Computed values

- CrNdO₄Cl (No. 12): HSE06 (remark: 4f levels left out) theoretical E_g 2.71 eV
- C₁₄H₂₄N₆O₁₂S₂Zn (No. 2): HSE06 theoretical E_g 3.12 eV
- zinc blende MnSe: HSE06 theoretical E_g 3.26 eV; vs experiment: MnSe (F-43m): band gap 3.4 eV (film)
- MnCa₃Sr₄O₈ (No. 166): HSE06 theoretical E_g 4.06 eV
- SnAg₂Mg (No. 123): HSE06 theoretical E_g 0.00 eV
- NbBaFrS₄ (No. 11): HSE06 theoretical E_g 3.19 eV
- Ce₄CBr₂Cl₃ (No. 12): HSE06 theoretical E_g 0.00 eV
- PbVO(PO4) (P-1): HSE06 theoretical E_g 2.94 eV